DFT results

CuAuClI (Pmm2); PBE+D3(BJ); average volume per atom: 24 Å^3/atom
SrInGa (Pnma); PBE+D3(BJ); average volume per atom: 26 Å^3/atom
CoCu (P-6m2), uniaxial strain ∥ [11-20]: +1.6%; MEAM (force field); average volume per atom: 12 Å^3/atom
zinc-blende AlP, uniaxial strain ∥ [001]: +1.5%; LDA; average volume per atom: 20 Å^3/atom
AlGaZnO4 (R3m); PBEsol+D3(BJ); average volume per atom: 10 Å^3/atom
LaKO2 (R-3m), at 10 GPa; PET-OMat-S (machine-learned potential); average volume per atom: 20 Å^3/atom; vs measured: LaKO2 (R-3m) at ambient pressure: volume 18.49 Å³/atom (diffraction)
Sr<sub>2</sub>TiNbO<sub>6</sub> (P4/mmm); GGA-PBE; average volume per atom: 13 Å^3/atom
HfTiO<sub>4</sub> (Pmn2<sub>1</sub>), uniaxial strain ∥ [010]: +3%; GGA-PBEsol; average volume per atom: 19 Å^3/atom